r²SCAN gives MgCdZn2S4 (R3m) (uniaxial strain ε = -1.2% along [11-20]) a calculated band gap Eg of 2.1 eV. evGW@r2SCAN predicts that PbCl4 (C2/c) (at 3 GPa) has a calculated band gap Eg of 3.8 eV. PBEsol gives CaPdBr5 (C2/c) a calculated band gap Eg of 0.0 eV. HSE06 gives CaLa2PtO (P4/mmm) a calculated band gap Eg of 0.0 eV. PBEsol gives Ti2SiGe (P2/m) a calculated band gap Eg of 0.0 eV. WC predicts that KTlS (P3m1) has a calculated band gap Eg of 1.5 eV. Experimentally, ZnGeN2 (Pna21) has a band gap of 3.2 eV. GLLB-SC predicts that ZnGeN2 (R-3m) has a calculated band gap Eg of 1.8 eV. When SrZnO2 (Pnma) is measured, the band gap is 3.95 eV (nanostructure, optical absorption edge). HSE06 predicts that SrZnO2 (R-3m) has a calculated band gap Eg of 3.8 eV. HSE06 predicts that MgMoN2 (P6_3mc) has a calculated band gap Eg of 0.9 eV. DSH predicts that ScBiO4 (Cmmm) has a calculated band gap Eg of 2.6 eV. HSE06 predicts that PtPdNi2Si2 (P3m1) has a calculated band gap Eg of 0.0 eV. r2SCAN+SOC predicts that Ti3Ta3C2N4 (P3m1) (in the unit cell of Ti3V3C2N4) has a calculated band gap Eg of 0.0 eV. r²SCAN predicts that Mg3ZnO4 (Cmmm) ((001) biaxial strain, ε = +2.4%) has a calculated band gap Eg of 3.8 eV. optB88-vdW+U gives MgY3O (Pm-3m) a calculated band gap Eg of 0.0 eV. rVV10 gives SiBr4 (I-42m) a calculated band gap Eg of 3.5 eV. Experiment gives AlN (F-43m) a band gap of 5.4 eV (zincblende, 0 K). r²SCAN predicts that AlN (F-43m) has a calculated band gap Eg of 3.9 eV. HSE06 predicts that Y6InAgZn4 (I4/mmm) has a calculated band gap Eg of 0.0 eV. HSE06 predicts that MgTlF3 (Pm-3m) has a calculated band gap Eg of 5.3 eV. LDA gives TiS (P6_3/mmc) (-2.4% (10-10) biaxial strain, out-of-plane dimension fixed) a calculated band gap Eg of 0.0 eV. When TaSe2 (R3m) at ambient pressure is measured, the band gap is 0 eV (a metal, no gap). r2SCAN+rVV10 gives 3R-TaSe2 (at 4 GPa) a calculated band gap Eg of 0.0 eV. HISS predicts that GaB4As5 (Cm) has a calculated band gap Eg of 1.4 eV. PBEsol predicts that Cs5AgCl4 (I4/mmm) (uniaxial strain ε = +0.8% along [001]) has a calculated band gap Eg of 1.4 eV. PBEsol+D4 predicts that GaBN2 (P-4m2) has a calculated band gap Eg of 3.0 eV. optB86b-vdW gives ZnMoN2 (P6_3mc) ((10-10) biaxial strain, ε = +2%) a calculated band gap Eg of 0.0 eV.